First-principles data

Compound & Space group & Case & Functional & Remark & Result & expt. \\
\hline
rhombohedral Cd$_5$ZnSSe$_5$ & No. 146 & +1% biaxial strain in the (0001) plane, other dimensions held & Stillinger-Weber (force field) & - & lowest optical phonon at the zone centre (negative if imaginary) 77.71 cm⁻¹ & - \\
cubic Hf$_4$O & No. 221 & - & GGA-PBEsol & - & energy of formation -1.1 eV per atom & - \\
hexagonal Ca$_2$AuCuP$_2$ & No. 187 & -1% biaxial strain in the (10-10) plane & r²SCAN & - & density of states within about 0.2 eV of the Fermi level 0.170 states/eV per atom; energy relative to the unstrained cell 1.729 meV/atom; mean in-plane stress, positive in tension -1.456 GPa & - \\
orthorhombic Na$_2$AgCl$_3$ & No. 71 & - & HSE & - & calculated band gap 4.0 eV & - \\
cubic TiFeNiAl & No. 216 & - & r²SCAN & - & volume 12 Å³ per atom & - \\
triclinic Mg$_4$Cd$_2$TeSe$_5$ & No. 1 & -2% uniaxial strain along [001] & GGA-PBEsol & - & lattice constant a 7.393 Å; lattice constant b 7.470 Å; lattice constant c 7.281 Å; density 4.225 g/cm³; mean distance to the nearest neighbour 2.589 Å; shortest distance from Mg to its first shell of neighbours 2.551 Å & - \\
rhombohedral InGaO$_3$ & No. 161 & +1.5% biaxial strain in the (0001) plane, other dimensions held & r²SCAN+D3(BJ)-ATM & - & calculated smallest direct gap 2.264 eV & unstrained InGaO3 (β-Ga2O3 type, C2/m): band gap = 3.3 eV (approximate) \\
RbTaOIBr3 & P1 & - & rVV10 & doubtful & hole mass (harmonic mean over directions) 1.045 m_e & - \\
stannite-type Cu$_2$CdSnSe$_4$ & - & -2.4% biaxial strain in the (100) plane & GGA-PBEsol & - & volume 24 Å³ per atom & unstrained Cu2CdSnSe4 (I-42m): volume = 24.26 Å³/atom (diffraction) \\
tetragonal CaZnIn$_5$ & No. 123 & - & r²SCAN & - & resistivity from phonons at 300 K (in the basal plane) 13.15 μΩ cm; resistivity from phonons at 300 K (along c) 18.27 μΩ cm; electron-phonon coupling constant λ 0.600; electrons' mean free path at 300 K 8.962 nm & - \\
tetragonal CaTi$_2$Pt$_2$ & No. 139 & on the lattice of CaZr2Pt2 & r²SCAN+SOC & - & density of states within about 0.2 eV of the Fermi level 0.648 states/eV per atom & - \\
cubic Ba$_3$MgO & No. 221 & -1% biaxial strain in the (001) plane & SOGGA & - & calculated band gap 0.0 eV & - \\
CaAuAlSi2 & No. 119 & - & mBEEF & - & volume 18 Å³ per atom & - \\
monoclinic NiCu$_2$Sn$_4$ & No. 12 & -1% uniaxial strain along [001] & r²SCAN & - & volume 19 Å³ per atom & - \\
triclinic HfSnS$_2$Se$_2$ & No. 2 & - & r²SCAN+D3(BJ) & - & volume 25 Å³ per atom & - \\
rhombohedral LaZnPN & No. 160 & - & GGA-PBEsol & - & elastic constant C13 55.73 GPa; elastic constant C33 109.9 GPa; elastic constant C44 32.91 GPa; Drude plasma energy (mean over directions) 3.429 eV; Drude plasma energy (in the basal plane) 3.594 eV; Drude plasma energy (along c) 3.073 eV & - \\